Calculated properties

## K2Mg3SnP4 in C222
r2SCAN results
crystal density: 2.534 g/cm³
average distance from each atom to its closest neighbor: 2.768 Å
a-axis lattice constant: 6.060 Å
unit-cell edge length b: 14.04 Å
cell parameter along the c axis: 6.066 Å
mean bond length between the Sn site and its 4 nearest neighbours: 2.550 Å

## SrIn2S2Se2 in Cccm
r2SCAN results
crystal density: 4.570 g/cm³
average distance from each atom to its closest neighbor: 2.602 Å
a-axis lattice constant: 6.689 Å
unit-cell edge length b: 10.77 Å
cell parameter along the c axis: 10.88 Å
mean bond length between the In site and its 4 nearest neighbours: 2.555 Å

## cubic perovskite SrFeO3 in Pm-3m, +3% biaxial strain in the (110) plane
PBEsol results
remark: without LO-TO splitting
maximum zone-center phonon frequency (no LO-TO splitting): 525 cm^-1
experimental value: unstrained SrFeO3 (cubic perovskite, Pm-3m): highest zone-centre phonon 559 cm⁻¹ (300 K, far-infrared ellipsometry)

## Ag2CdSiS4 in Pmn21
HSE06 results
a-axis lattice constant: 7.696 Å
unit-cell edge length b: 7.077 Å
cell parameter along the c axis: 6.613 Å
crystal density: 4.467 g/cm³
average distance from each atom to its closest neighbor: 2.286 Å
average S nearest-neighbor distance: 2.136 Å
experimental value: a = 7.957 Å (single crystal, 294 K, single-crystal X-ray diffraction, on the paper's own axes)